compound  space group  method  mean atomic volume [Å³ per atom]  observed
gadolinium scandium sulfide GdScS3  Pnma  rVV10  21.9  volume 21.24 Å³/atom (diffraction)
cubic niobium nitride  -  optB86b-vdW  10.7  volume 10.52 Å³/atom (diffraction)
red bronze KMo3O9  C2/m  rev-vdW-DF2  13.7  volume 13.59 Å³/atom (diffraction)
titanium trisulfide (TiS3)  P21/m  vdW-DF3-opt2  18.2  volume 18.12 Å³/atom (293 K, diffraction)
yttrium indium oxide (YInO3)  P63cm  PBE  14.4  volume 13.86 Å³/atom (diffraction)
calcium magnesium silicide (CaMgSi)  Pnma  revPBE  23.5  volume 22.93 Å³/atom (296 K, diffraction)
Cd4As2Br3  Pa-3  optB86b-vdW  28.3  volume 27.95 Å³/atom (150 K, diffraction)
strontium magnesium tin selenide SrMgSnSe4  Fdd2  r2SCAN  29.2  volume 28.47 Å³/atom (293 K, diffraction)
Ba3Tb2P4S16  Pbcn  r²SCAN+D3  24.7  volume 24.74 Å³/atom (293 K, diffraction)
silicon (Si)  -  RPBE  20.8  volume 20.02 Å³/atom (298 K, diffraction)
A15 trivanadium silicide  Pm-3n  LAK  13.3  volume 13.30 Å³/atom (diffraction)
B2 YMg  -  vdW-DF-cx  26.8  volume 27.37 Å³/atom (diffraction)